With MGGAC, we obtain for Rb2PdH6 (Fm-3m, cubic) (+0.8% axial strain in the [110] direction) a calculated E_g of 4.22 eV.

Calculations on CsAg2RhF6 (R-3, rhombohedral) (-0.8% axial strain in the [11-20] direction) with HSE12s+SOC yield a calculated E_g of 4.49 eV.

Calculations on AlB3N4 (P-4m2, tetragonal) with evGW0@r2SCAN yield a calculated E_g of 5.01 eV.

With HSE06, we obtain for In4BAs5 (R3m, rhombohedral) (using the In4BSb5 cell parameters) a calculated E_g of 0.00 eV.

Calculations on SbAsV2O8 (P2) with HSE06 yield a calculated E_g of 3.41 eV.

With AM05, we obtain for Ba4Cd2BiAsSb2 (Pm, monoclinic) a calculated E_g of 0.35 eV.

Calculations on ScGaN2 (R-3m) (at 2.5 GPa) with M05-2X yield a calculated E_g of 5.57 eV.

With HSE06, we obtain for LuAuSi (P63mc, hexagonal) (using the LaAuSi cell parameters) (remark: doubtful) a calculated E_g of 0.00 eV.

With DD-r2SCANH, we obtain for CuAl2AsSe2 (I-4m2, tetragonal) a calculated E_g of 2.04 eV.

Calculations on KVCl6 (F-43m, cubic) with HSE06 yield a calculated E_g of 1.99 eV.

Calculations on ZnWN2 (P63/mmc, hexagonal) (-2.25% equibiaxial strain in (10-10), other strain components zero) with HSE06 yield a calculated E_g of 1.10 eV.

With HSE06, we obtain for Sn2Ge7Si (Cm) a calculated E_g of 0.36 eV.

Calculations on CsNa2YCl6 (R3, rhombohedral) with r2SCAN yield a calculated E_g of 5.73 eV.

With PBE0, we obtain for ZrSSe (P63mc, hexagonal) a calculated E_g of 2.07 eV. In experiments on ZrSSe (P-3m1), the band gap is 1.46 eV (single crystal, n-type, approximate).

With PBEsol, we obtain for Al2CTe (I-42d) a calculated E_g of 0.61 eV.

Calculations on Cs6OS2 (P-3m1, trigonal) with HSE06 yield a calculated E_g of 3.04 eV.

Calculations on Hf2Zr2Se4STe3 (Pm) with HSE06+D3(BJ) yield a calculated E_g of 0.00 eV.

With HSE06, we obtain for MgCdSi2As4 (I-4, tetragonal) a calculated E_g of 1.91 eV.

With vdW-DF3-opt1, we obtain for Se4O9 (R-3, rhombohedral) (-1% equibiaxial strain in (0001)) a calculated E_g of 1.58 eV.

Calculations on MgYPdAg (F-43m) with r2SCAN yield a calculated E_g of 0.00 eV.

Calculations on PbCdSnS3 (P3m1, trigonal) (-1.5% equibiaxial strain in (0001)) with HSE06 yield a calculated E_g of 0.70 eV.

Calculations on BaCaPdO4 (P2/m, monoclinic) with B3LYP+SOC yield a calculated E_g of 2.52 eV.

With r2SCAN, we obtain for CsKIn2O2 (Cm, monoclinic) a calculated E_g of 1.03 eV.

With HSE06, we obtain for Hg2Cd3S4Se (R3m, rhombohedral) (using the Hg2Zn3S4Se cell parameters) a calculated E_g of 0.95 eV.

With LDA, we obtain for Nb2TiMo (Fm-3m, cubic) (using the Nb2WMo cell parameters) a calculated E_g of 0.00 eV.

With PBEsol+DMFT, we obtain for TiVSn2O8 (Immm, orthorhombic) a calculated E_g of 0.50 eV.

Calculations on Ca2RuRhN2 (Pmmm, orthorhombic) with r2SCAN+SOC yield a calculated E_g of 0.00 eV.

Calculations on LaAsO3 (R3m, rhombohedral) with r2SCAN+D3(BJ)-ATM yield a calculated E_g of 4.43 eV.

Calculations on NbW3CN3 (P-6m2) with r2SCAN yield a calculated E_g of 0.00 eV.

With r2SCAN, we obtain for zinc-blende cadmium(II) oxide (pressure: 12 GPa) a calculated E_g of 0.00 eV. In experiments on CdO (Fm-3m) at ambient pressure, the optical gap is 2.3 eV (direct).

Calculations on Cs2Rb4OTe2 (C2/m, monoclinic) with AK13 yield a calculated E_g of 4.16 eV.

With mBEEF, we obtain for Ag3AuTe2 (R32) a calculated E_g of 0.42 eV. In experiments on Ag3AuTe2 (cubic petzite, I4132), the band gap is 0.58 eV (powder, 300 K, UV-Vis-NIR diffuse reflectance).